Ni3CuInBi [P3m1] was studied in PET-OMat-S (machine-learned potential) (remark: without LO-TO splitting), where its highest phonon wavenumber at q = 0 (without LO–TO splitting) equals 196 cm^-1.
scheelite-type PbWO₄ [I4₁/a, #88] was studied in r²SCAN, where its calculated smallest direct gap equals 3.685 eV. When it is measured, the optical gap is 4.2 eV (room-temperature reflectance maximum).
In₃Al₃As₄Bi₂ [Cm, #8] was studied in rSCAN, where its calculated bandgap equals 0.0 eV.
SrPbMo₂O₈ [I-4, #82] (+0.8% strain applied along the [001] axis) was studied in MACE-MPA-0 (machine-learned potential), where its ΔE vs. the undeformed cell equals 0.196 meV atom⁻¹ and its tension-positive uniaxial stress equals 0.516 GPa.
Within HISS, PuZn₂ [P6/mmm, #191] is found to have an average DOS within approximately ±0.2 eV of the Fermi level of 0.290 states/eV per atom, a spin polarisation of the electronic states near the Fermi level of 4.27 % and a highest spin magnetic moment among all atomic sites of 4.974 Bohr magnetons.
Within GGA-PBEsol, LaNiSn₂ [Cmcm, #63] ((001) plane strained biaxially by -0.8%) is found to have a mean atomic volume of 23 Å³/atom.
Within M06-SX, SnS [P2₁/m, #11] (in the unit cell of SnSe) is found to have a calculated bandgap of 1.7 eV. Measurements on unstrained SnS (orthorhombic, Pnma) find a band gap of 1.09 eV (300 K, direct).
Sr3Al2O6 [I4/mmm] (+2.4% biaxial strain in the (100) plane, other dimensions held) was studied in r²SCAN, where its hole conductivity effective mass (directional harmonic mean) equals 1.114 m_0, its ΔE vs. the undeformed cell equals 11.95 meV atom⁻¹ and its mean in-plane stress σ_∥ (positive = tensile) equals 6.092 GPa.
Within GGA-PBEsol, LiCa₅Ag₅Sn [Imm2, #44] is found to have an average DOS within approximately ±0.4 eV of the Fermi level of 0.538 states/eV per atom.
Ca₃V₂O₈ [C2/m, #12] (-2.25% strain applied along the [010] axis) was studied in HSE, where its calculated bandgap equals 5.0 eV. In the lab, unstrained Ca3V2O8 (R3c) shows an optical gap of 3.5 eV (fundamental absorption boundary, optical absorption).
Within PET-OMAD-S (machine-learned potential), Hf₂Ta₂Se₇Te [Pm, #6] (remark: doubtful: it includes the strain energy of another functional's geometry) is found to have a ΔH_f of -1.0 eV per atom.
Mn₂AlB₂ MAB phase (+2% strain applied along the [001] axis) was studied in GGA-PBEsol, where its average DOS within approximately ±0.2 eV of the Fermi level equals 0.559 states/eV per atom, its spin polarisation of the electronic states near the Fermi level equals 45.45 %, its highest spin magnetic moment among all atomic sites equals 0.436 Bohr magnetons, its ΔE vs. the undeformed cell equals 4.388 meV atom⁻¹ and its tension-positive uniaxial stress equals 7.207 GPa. In the lab, unstrained Mn2AlB2 (Cmmm) shows an ordered moment of 0.71 μB (for Mn, 1.6 K, neutron powder diffraction).
CeBiTe [P4/nmm, #129] ((100) plane strained biaxially by -1.5%) was studied in GGA-PBEsol, where its lattice parameter c equals 9.007 Å, its crystallographic density D_x equals 9.030 g/cm³, its average distance from each atom to its closest neighbor equals 3.151 Å, its minimum first-shell coordination distance d_min of Bi equals 3.120 Å, its d_max from Bi to its first coordination shell equals 3.403 Å and its strain component in the direction normal to (100) equals 1.422 %. Experimentally, unstrained CeBiTe (P4/nmm) has a = 4.459, c = 9.472 Å (single crystal, 298 K, single-crystal X-ray diffraction).
Within SevenNet-0 (machine-learned potential), Ac2HfN2Se2 [I4/mmm] (remark: without LO-TO splitting) is found to have a highest phonon wavenumber at q = 0 (without LO–TO splitting) of 440 cm^-1.
Sr₃CaAu₆Ag₂ [F222, #22] (at 2 GPa) was studied in GAM, where its calculated bandgap equals 0.0 eV.
ZnInGaSe₃Te [P1, #1] (+1.2% strain applied along the [100] axis) was studied in GGA-PBEsol, where its m_e* equals 0.12 m_0.
Within r²SCAN, B₂Al₂NP₃ [P3m1, #156] (-1% strain applied along the [11-20] axis) is found to have an average transverse strain of 0.150 %.
Sn₄C₅ [C2/m, #12] was studied in GGA-PBEsol, where its mean atomic volume equals 15 Å³/atom.
Within MACE-MPA-0 (machine-learned potential), MnRhAu [P4/nmm, #129] is found to have a compression modulus of 136 GPa.
Within r²SCAN, YLuC₃N₆ [R3, #146] (in the unit cell of LuScC₃N₆) is found to have a median of the optical transition energies of 7.270 eV.
Ca3HfSnO7 [I4mm] was studied in HSE, where its calculated bandgap equals 4.7 eV.
Within BEEF-vdW, Nb2TaC2 [C2/c] is found to have a mean atomic volume of 13 Å³/atom.
Within LDA, SrCoCuZn [R3m, #160] is found to have an average DOS within approximately ±0.2 eV of the Fermi level of 0.871 states/eV per atom, a ⟨v_F⟩ of 2.629 10⁵ m/s, a spin polarisation of the electronic states near the Fermi level of -25.61 % and a highest spin magnetic moment among all atomic sites of 0.472 Bohr magnetons.
Within r²SCAN, Hf₂IrSi₂ [C2/m, #12] is found to have an average DOS within approximately ±0.2 eV of the Fermi level of 0.422 states/eV per atom.